[r2SCAN] CaLa2Sb2 (I4/mmm, no. 139): formation energy = -1.2 eV/atom
[r2SCAN] GaAl2N3 (Cm, no. 8): formation energy = -1.3 eV/atom
[HSE06+D3] ordered InTe0.5Se0.5 (P-6m2, no. 187): formation energy = -0.5 eV/atom
[r2SCAN] Ti3Al2O (P4132, no. 213): formation energy = -1.3 eV/atom
[HSE06] copper germanium selenide (Cc, no. 9): formation energy = -0.4 eV/atom [measured: formation enthalpy = -170 kJ/mol (at 298 K, by electromotive force measurements)]
[r2SCAN] Sr5Sn2P6 (Pbam, no. 55): formation energy = -1.0 eV/atom
[r²SCAN+rVV10] Ga3AsTe2Se (Cm): formation energy = -0.4 eV/atom
[r²SCAN+rVV10] gallium sesquitelluride (Imm2, no. 44): formation energy = -0.4 eV/atom [measured: Ga2Te3 (F-43m): formation enthalpy = -193 kJ/mol, or -0.40006 eV/atom (298 K, calorimetry)]
[r²SCAN+rVV10] HgSnAs2 (P-4m2, no. 115): formation energy = 0.0 eV/atom
[r²SCAN+rVV10] Sr2Bi2Se5 (P-3m1, no. 164): formation energy = -1.3 eV/atom
[r2SCAN] MgZn4O5 (Cmc21): formation energy = -1.9 eV/atom
[r²SCAN+rVV10] LiBaSb (P63/mmc, no. 194): formation energy = -1.1 eV/atom
[r2SCAN] MnP-type IrSi (Pnma): formation energy = -0.7 eV/atom [measured: formation enthalpy = -128 kJ/mol (298 K)]
[r2SCAN] Y2AgGa (Fm-3m, no. 225): formation energy = -0.5 eV/atom
[r2SCAN] Er2SbSe (Pmmn): formation energy = -1.6 eV/atom
[HSEsol] Ag4ZrSe4 (I-42m): formation energy = -0.6 eV/atom